Within PBEsol, Ag₂Au₂SnPbO₄ (space group C2, monoclinic) ((001) biaxial strain, ε = -1%) is found to have a mean atomic volume of 16.5 A^3/atom.

Within HSE12s+SOC, RuPtO₄ (space group Cmmm, orthorhombic) is found to have a lowest zone-center optical phonon frequency (negative if imaginary) of 145.2 cm^-1.

Ba₂ZnF₆ (space group P3̄m1, trigonal) (-0.75% [0001] uniaxial strain) was studied in SevenNet-0 (machine-learned potential), where its mean atomic volume equals 15.3 A^3/atom.

Within r²SCAN, B5P3Sb2 (space group R3m) (+2% biaxial strain in the (0001) plane) is found to have a calculated minimum direct energy gap of 1.047 eV.

YAgSi (space group P6̄2m, hexagonal) was studied in HSE06, where its ΔHf equals -0.68 eV per atom.

Within PBEsol, ordered PtAl₀.₅Ga₀.₅ (space group P4/mmm, tetragonal) is found to have a mean atomic volume of 14.5 A^3/atom.

Within PBEsol, Ag2CdSiSSe3 (space group Cm) is found to have a mean atomic volume of 24.0 A^3/atom.

Within HSE06, HfIrCu (space group Cmcm, orthorhombic) ((010) biaxial strain, ε = +0.8%) (remark: without LO-TO splitting) is found to have a highest Γ-point phonon frequency of 224 cm^-1.

Within HSE06, TaWMo₂N₄ (space group Pmm2, orthorhombic) is found to have a density of electronic states g(E) within roughly 0.2 eV on either side of the Fermi level of 0.388 states/eV per atom.

ordered CdSe₀.₆Te₀.₄ (space group R3m, rhombohedral) (-1.5% [0001] uniaxial strain) was studied in bond-order (force field), where its mean atomic volume equals 29.8 A^3/atom.

Within HSE06+BSE, cotunnite hafnium oxide is found to have an index of refraction n at a wavelength of 589 nm accounting for electron-hole attraction of 2.351. In experiments on HfO2 (phase not stated), the refractive index is 2.08 (at 480 nm).

Within BEEF-vdW, Zr₆ScGa₂O₃ (space group C2/m, monoclinic) is found to have a ΔHf of -1.33 eV per atom.

Within LDA, Mg₂CdZn₂Se₅ (space group I4̄m2, tetragonal) is found to have a calculated E_gap of 1.37 eV.

Within r²SCAN, nickel digermanide (NiGe₂) (space group Pnnm, orthorhombic) is found to have a mean atomic volume of 15.3 A^3/atom.

Within PBEsol+DMFT, Al₂CrN₃ (space group C2/m, monoclinic) (using the Sc₂CrN₃ cell parameters) is found to have a calculated E_gap of 0.98 eV.

Within LDA, YScAl₂Ge₂ (space group Pm, monoclinic) is found to have a mean atomic volume of 18.3 A^3/atom.

LaZrSbO₆ (space group P312, trigonal) was studied in PET-MAD-S 1.6 (machine-learned potential) (remark: without LO-TO splitting), where its highest Γ-point phonon frequency equals 649 cm^-1.

InSb-IV (space group Cmcm) (+2.4% uniaxial strain along [100]) was studied in LDA, where its density of electronic states g(E) within roughly 0.4 eV on either side of the Fermi level equals 0.398 states/eV per atom.

Within PBEsol, Sn₃Sb₂ (space group P3̄m1, trigonal) is found to have a density of electronic states g(E) within roughly 0.2 eV on either side of the Fermi level of 0.476 states/eV per atom, a ħω_p (directional average) of 6.598 eV, a free-carrier plasma energy in the ab plane of 7.093 eV, a ħω_p,c of 5.474 eV, an orientation-averaged ρλ product of 11.63 10⁻¹⁶ Ω m² and a ρ0λ within the basal plane of 10.40 10⁻¹⁶ Ω m².

platinum dioxide (PtO₂) (space group P6₃mc, hexagonal) ((0001) biaxial strain, ε = +1%) was studied in B3LYP, where its calculated E_gap equals 3.08 eV. Experimentally, PtO2 (P-3m1) has a band gap of 1.8 eV (nanostructure, quoted from Jin et al.).

Within HSE06, TaPd₂Ni (space group P4/mmm, tetragonal) ((001) biaxial strain, ε = -3.6%) is found to have a calculated E_gap of 0.00 eV.

Cd₄S₂TeSe (space group I4̄m2, tetragonal) was studied in TM, where its density of electronic states g(E) within roughly 0.4 eV on either side of the Fermi level equals 0.232 states/eV per atom.

LuScTa2O8 (space group P2) was studied in r²SCAN, where its polycrystalline shear modulus in the Voigt-Reuss-Hill approximation equals 70.37 GPa, its VRH Young's modulus equals 185.7 GPa, its max. Γ phonon freq. (computed cell) equals 827.5 cm^-1, its ΔE_mix vs. P2/c ScTaO₄ and P2/c LuTaO₄ equals 9.717 meV atom⁻¹, its VRH Poisson's ratio equals 0.319 and its polycrystalline longitudinal elastic wave velocity vl equals 5.720 km/s.

Within r²SCAN, Nb₂Mo₄IrPt (space group Pm, monoclinic) is found to have a density of electronic states g(E) within roughly 0.2 eV on either side of the Fermi level of 1.023 states/eV per atom.

Within PET-MAD-S 1.6 (machine-learned potential), In₆AsPS₄ (space group C2/m, monoclinic) is found to have a lowest zone-center optical phonon frequency (negative if imaginary) of 24.13 cm^-1.

ZrIrCuZn (space group I4̄m2, tetragonal) was studied in BEEF-vdW, where its density of electronic states g(E) within roughly 0.2 eV on either side of the Fermi level equals 0.584 states/eV per atom and its Fermi-surface average of vF equals 3.067 10⁵ m/s.

Within MS2, zinc blende gallium bismuthide (space group F4̄3m, cubic) is found to have a calculated E_gap of 0.00 eV.

Ba₃SeTe₂ (space group Immm, orthorhombic) was studied in HSE06, where its ΔHf equals -2.12 eV per atom.

Within DD-PBE0, SrZnC₂O₆ (space group R3̄, rhombohedral) is found to have a calculated E_gap of 8.05 eV.

Within r²SCAN, RhCu₅ (space group P4/mmm, tetragonal) is found to have a ρ × λ parallel to the c axis of 14.20 10⁻¹⁶ Ω m².

Within vdW-DF3-opt1, 1T-hafnium diselenide (-0.8% [11̄00] uniaxial strain) is found to have an energy difference ΔE with respect to the unstrained lattice of 0.578 meV atom⁻¹ and a uniaxial normal stress (compression negative) of -0.934 GPa.

6H-silicon carbide (space group P6₃mc, hexagonal) ((101̄0) biaxial strain, ε∥ = +1%, ε⊥ = 0) was studied in PBEsol, where its lowest zone-center optical phonon frequency (negative if imaginary) equals 138.4 cm^-1, its mean high-frequency relative permittivity equals 7.239 and its isotropically averaged refractive index n(λ → ∞) equals 2.690. When unstrained SiC (6H, P63mc) is measured, the electronic permittivity is 6.7 (300 K) and the refractive index is 2.655.